Calculated properties

Q: What does rev-vdW-DF2 give for barium triselenide (BaSe3) (C2/m, no. 12)?
A: The calculated band gap is 0.00 eV.
When BaSe3 (P-421m) is measured, the band gap is 1.6 eV (powder, optical absorption edge).

Task: estimate the DFT-LDA result for intermetallic AgAl5 (P1, no. 1) (on the lattice of MgAl5).
Answer: calculated band gap 0.00 eV

Q: What does DFT (PBEsol) give for sodium indium iodide (Na2InI3) (Immm, no. 71) (remark: doubtful: it relaxed to a cell whose proportions differ from the given one's by over 8%)?
A: The highest zone-centre vibration of the computed cell is 145.2 cm⁻¹.

Q: What does SevenNet-l3i5 (machine-learned potential) give for cobalt bismuth sulfide (CoBiS) (Pmn2_1, no. 31) (+2.25% biaxial strain in the (010) plane, other dimensions held) (remark: without LO-TO splitting)?
A: The highest zone-center phonon is 236 cm⁻¹.

Q: What does DFT (PBEsol) give for intermetallic LaZn2Ga3 (P6/mmm, no. 191)?
A: The elastic constant C33 is 147.7 GPa, the elastic constant C44 is 27.58 GPa, the Drude plasma energy (mean over directions) is 6.197 eV, the Drude plasma energy (in the basal plane) is 6.252 eV, the Drude plasma energy (along c) is 6.086 eV and the resistivity times mean free path, ρλ (mean over directions) is 11.15 10⁻¹⁶ Ω m².

Task: estimate the MACE-MPA-0 (machine-learned potential) result for ZrHf2O (Cmmm).
Answer: volume 17.3 Å³ per atom

Q: What does SG4 give for silicon (Si) (Ia-3, no. 206) (at 6 GPa)?
A: The lowest optical phonon at the zone centre (negative if imaginary) is 109.3 cm⁻¹.

Task: estimate the DFT (r2SCAN) result for AgNa2RbSSe (Imm2, no. 44) (remark: without LO-TO splitting).
Answer: highest zone-center phonon 266 cm⁻¹